Computed values

Formula, Symmetry, Theory, Remark, ΔEf [eV/atom], observed
Ni2CaAs2, I4/mmm, SCAN, doubtful: it includes the strain energy of another functional's geometry, -0.74, -
AgRbCl2, P-3m1, PBE+D3(BJ), -, -1.25, -
Ga4P2AsSb, Pm, r2SCAN meta-GGA, -, -0.37, -
BiGe2SbTe5, P3m1, r2SCAN meta-GGA, doubtful: it includes the strain energy of another functional's geometry, -0.09, -
PdWSi, Pnma, GGA-PBE, -, -0.20, -
PbGe5, I-4m2, revTPSS, -, 0.16, -
Sn3C3Si2, P3m1, PET-MAD-S 1.6 (machine-learned potential), -, 0.72, -
BaAl2HfO6, Imm2, GGA-PBEsol, -, -3.09, -
HgAg2, I4/mmm, GGA-PBE, -, 0.05, -
dilead molybdate, C2/m, r2SCAN meta-GGA, -, -1.84, "formation enthalpy = -1274 kJ/mol (298.15 K, solution calorimetry)"
MnZnK2F7, Imma, PBE+U, -, -2.89, -
Sn2CuAu, P-6m2, GGA-PBEsol, -, -0.16, -
GaInSeTe, P3m1, PET-MAD-S 1.6 (machine-learned potential), -, -0.29, -
In3Al3As3Bi2Sb, Cm, MACE-MPA-0 (machine-learned potential), -, -0.08, -
Zr3TiO8, C222, SevenNet-l3i5 (machine-learned potential), -, -3.24, -
InBAsP, Pmm2, PET-OMat-S (machine-learned potential), -, 0.13, -
TiNbN2, P4/mmm, r2SCAN meta-GGA, doubtful: it includes the strain energy of another functional's geometry, -1.51, -
AlGa2P3, P3m1, PBE+SOC, doubtful: it includes the strain energy of another functional's geometry, -0.48, -
CoCr4Li5O10, R-3m, PBE+U, -, -2.27, -
SnGeSiN4, Pm, PET-OMat-S (machine-learned potential), -, -0.26, -
TaHfC2, P2/m, LAK, doubtful: it includes the strain energy of another functional's geometry, -0.92, -
Y2CoZn4Pb4, Pmm2, SevenNet-l3i5 (machine-learned potential), -, -0.18, -
ZrHf2GeO8, Pmm2, GGA-PBE, doubtful: it includes the strain energy of another functional's geometry, -2.88, -
boron nitride, Fmm2, PET-OMat-S (machine-learned potential), doubtful: it includes the strain energy of another functional's geometry, -1.31, BN (phase not stated): formation enthalpy = -254.4 kJ/mol (298 K)